Simulation summary

Within DFT-PBEsol, trigonal As2 Ca1 Zn2 in P-3m1, no. 164 (pressurized to 2 GPa) is found to have a volume per atom of 19.8 Å³/atom. When As2 Ca1 Zn2 (P-3m1) at ambient pressure is measured, the volume is 21.03 Å³/atom (diffraction).
Within DFT-PBE, RhPtNiAl3 in P4mm is found to have a volume per atom of 13.5 Å³/atom.
In in I4/mmm (+1% biaxial strain in the (110) plane) was studied in PBE+D4, where its volume per atom equals 26.3 Å³/atom. Measurements on unstrained In (I4/mmm) find a volume of 25.49 Å³/atom (diffraction).
Within GFN1-xTB (tight binding), α-Sn in Fd-3m (+1.5% biaxial strain in the (110) plane) is found to have a volume per atom of 35.0 Å³/atom. When unstrained Sn (Fd-3m) is measured, the volume is 34.19 Å³/atom (diffraction).
Within MEAM (force field), γ-TiAl (under uniaxial strain of +2% in the [110] direction) is found to have a volume per atom of 16.7 Å³/atom.
Within DFT (LDA), B2 RhAl in Pm-3m, no. 221 (under uniaxial strain of -1% in the [111] direction) is found to have a volume per atom of 12.8 Å³/atom.
Au in Fm-3m (+2% biaxial strain in the (001) plane) was studied in PW91, where its volume per atom equals 18.1 Å³/atom. In experiments on unstrained Au (Fm-3m), the volume is 16.96 Å³/atom (diffraction).
Within LAK, rock salt MgO (pressurized to 3 GPa) is found to have a volume per atom of 9.1 Å³/atom. In the lab, MgO (Fm-3m) at ambient pressure shows a volume of 9.34 Å³/atom (296 K, diffraction).